First-principles data

According to SevenNet-l3i5 (machine-learned potential), chalcopyrite CuGaSe2 (I-42d) (at 6 GPa) has an average volume per atom of 20.8 Å^3/atom. Measurements on CuGaSe2 (I-42d) at ambient pressure find a volume of 21.76 Å³/atom (293 K, diffraction).
According to r²SCAN, ZrTa7C8 (P2/m) has a shortest center-to-vertex distance in the Ta coordination polyhedron of 2.215 Å and a maximum first-shell Ta–neighbour separation r$_{max}$ of 2.254 Å.
At the PBEsol level, Cs2RbInF6 (cesium rubidium indium fluoride) (Fm-3m, #225) (-3% [111] uniaxial strain) shows a strain energy of 1.192 meV/atom and a uniaxial normal stress (compression negative) of -0.652 GPa.
At the PBE level, Sc$_{5}$Al$_{2}$N$_{7}$ (R-3m) (+4.5% [11-20] uniaxial strain) shows a strain energy of 21.07 meV/atom and a uniaxial normal stress (compression negative) of 13.76 GPa.
At the PBE+D3 level, ordered Mg$_{0.75}$Zn$_{0.25}$Se (Cmmm) (remark: doubtful) shows a direction-averaged hole mass m$_{h}$ (harmonic mean) of 0.580 m_e.
At the PBEsol level, GaCo6InN2 (P4/mmm) shows a ΔE$_{f}$ of -0.22 eV atom⁻¹.
According to Tersoff (force field), GeSi15 (P3m1) (+1.2% shear strain between [0001] and [11-20]) has a strain energy of 0.417 meV/atom and a shear stress τ of 0.552 GPa.
According to PBE, CaAl$_{2}$ZrO$_{6}$ (P4/mmm) has a calculated bandgap of 1.75 eV.
According to PBE, La2FeNiGa4 (Amm2) has a ΔE$_{f}$ of -0.53 eV atom⁻¹.
At the PBE level, GaAlO$_{3}$ (Cm) shows an effective mass of electrons of 0.31 m_e.
At the PBE level, Hf$_{2}$ZrNb$_{2}$N$_{5}$ (I4mm) (under biaxial strain of +1.6% in the (100) plane) (remark: doubtful) shows a strain energy of 9.130 meV/atom.
According to LDA, RuAg (R-3m) (on the lattice of CoAg) has a density of states N(E) averaged over approximately E$_{F}$ ± 0.2 eV of 1.074 states/eV per atom and an average v$_{F}$ of 4.369 10⁵ m/s.